Compound	Symmetry	Case	Theory	Remark	Result	measured
Hf2ZrSeTe5	No. 156	Bi_Hf (next to 6 Te), substituted fraction x = 1/8	r²SCAN+D3(BJ)	-	density of states within about 0.4 eV of the Fermi level 0.226 states/eV per atom	-
MoW3O12	Cm	-	r²SCAN+rVV10	-	mean distance from Mo to its 4 nearest neighbours 1.841 Å; mean distance from W to its 4 nearest neighbours 1.853 Å	-
Hf2CoAu(010) surface	No. 11	film thickness 8.3 Å	r²SCAN	-	surface energy 2.06 J/m2	-
BaYBSe4	No. 11	I_Se (site 1 of 3), substituted fraction x = 1/16	HSE	-	theoretical widest gap near the Fermi level 1.110 eV; theoretical gap between filled and empty levels 1.110 eV; net spin moment of the cell 1 μB; largest spin moment on one atom 0.254 μB	-
PdSO4	No. 15	-	GGA-PBEsol	-	lattice constant a 7.286 Å; lattice constant b 6.414 Å; lattice constant c 7.585 Å	a = 7.84, b = 5.18, c = 7.91 Å (on the paper's own axes)
zinc blende FeN	No. 216	-	DFT-LDA	-	density of states within about 0.4 eV of the Fermi level 0.697 states/eV per atom	-
CrRu3	P-6m2	(11-20) surface, 4.0 Å film	r²SCAN	-	mean distance to the nearest neighbour 2.398 Å; distance between the film's outermost nuclei 2.509 Å; shortest distance between two atoms 2.298 Å	-
Nb4Cr4CN3	Amm2	O substituting for N (site 2 of 2), 1 in 6	DFT-LDA	-	density of states within about 0.4 eV of the Fermi level 0.406 states/eV per atom	-
Cu2ZrSSeTe	P-1	neutral Se-on-Cu antisite (next to 1 Cu, 2 S, 2 Se and 2 Zr), 24-atom cell	r²SCAN	doubtful: the moment doesn't fit the electron count, so bands are partly filled on this k-mesh	net spin moment of the cell 0.766 μB; largest spin moment on one atom 0.250 μB	-
NiCuAl(010) surface	No. 63	film thickness 11.7 Å	DFT-LDA	doubtful	density of states within about 0.2 eV of the Fermi level 0.510 states/eV per atom	-
YAlCO(11-20) surface	No. 186	film thickness 3.4 Å	BEEF-vdW	-	theoretical smallest direct gap 1.360 eV	-
Ta3Mo3Si8	No. 38	-	rMS-RPBEl	-	density of states within about 0.4 eV of the Fermi level 0.313 states/eV per atom	-
Li2PdBr6	No. 162	isolated sheet, 1 ML	vdW-DF2	-	ionization potential 7.38 eV	-
ZnReF6	R-3	(11-20) surface, 12.9 Å film	r²SCAN	-	magnetic moment 0.38 μB/atom	-
V3S5	No. 2	-	PBEsol+DMFT	-	largest lasting moment of a d shell in the paramagnet 1.914 μB; largest instantaneous moment of a d shell 2.387 μB	-
Sc3RhAl3Sn2(10-10) surface	No. 189	film thickness 12.0 Å	r²SCAN+D3(BJ)+SOC	-	density of states within about 0.2 eV of the Fermi level 0.454 states/eV per atom	-
K2ZnSi2O6	C2221	N substituting for O (site 1 of 4), 1 in 24	r²SCAN+rVV10	-	net spin moment of the cell 1 μB; largest spin moment on one atom 0.566 μB	-
CrIrGa2(110) surface	No. 225	film thickness 4.3 Å	PBEsol+SOC	-	magnetic moment 0.98 μB/atom	-
Zr5RuFe4	P4/mmm	(101) surface, 12.4 Å film	HSE	-	density of states within about 0.2 eV of the Fermi level 0.467 states/eV per atom; spin polarisation near the Fermi level 5.66 %; largest spin moment on one atom 3.187 μB	-
Ta2TiSiC4(11-20) surface	No. 156	film thickness 6.5 Å	r²SCAN+SOC	-	density of states within about 0.2 eV of the Fermi level 0.338 states/eV per atom	-
Ba2UMnO6	No. 225	neutral V_Mn, supercell of 40 atoms	GGA-PBEsol	-	mean outward shift of the defect site's first shell of neighbours 0.161 Å; largest shift of a host atom 0.161 Å	-
Cu2ZnO3	Pmmn	-	HSE	doubtful: it includes the strain energy of another functional's geometry	formation energy -0.71 eV/atom	-
ZrTi2Nb2N5(110) surface	No. 107	film thickness 6.5 Å	HSEsol	doubtful	density of states within about 0.2 eV of the Fermi level 0.302 states/eV per atom	-
Sc3NiAu2	No. 123	Cu_Au, substituted fraction x = 1/8	vdW-DF-cx	doubtful: it includes the strain energy of another functional's geometry	substitution energy 1.11 eV	-
Y2IrPd3Ga4	No. 115	neutral V_Ga (site 3 of 3), supercell of 30 atoms	GGA-PBEsol	-	density of states within about 0.4 eV of the Fermi level 0.543 states/eV per atom	-
ZrTa2N	No. 129	-	r²SCAN	-	volume 15.4 Å³/atom	-
Ca2CuO3	No. 71	H_O (next to 1 Cu), H doping level: 3.7%	r²SCAN+D3(BJ)	-	density of states within about 0.4 eV of the Fermi level 0.143 states/eV per atom	-
ordered Sc0.8Ga0.2N(010) surface	No. 71	film thickness 8.9 Å	PET-OMat-S (machine-learned potential)	-	surface energy 1.01 J/m2	-
Co3CuNi4	No. 10	-	GGA-PBEsol	-	mean distance from Ni to its 12 nearest neighbours 2.459 Å; mean distance from Cu to its 12 nearest neighbours 2.471 Å	-
MgZr2Al	I4/mmm	-	r²SCAN	-	lattice constant a 4.404 Å; lattice constant c 8.429 Å	-
BaSrSi	Pnma	-	r²SCAN+SOC	-	theoretical smallest direct gap 0.170 eV	-
Zr2PdNi3Al2	No. 156	neutral Ni_Al (next to 6 Ni), 32 atoms per supercell, pure elements as reference	GGA-PBEsol	-	formation energy 1.42 eV	-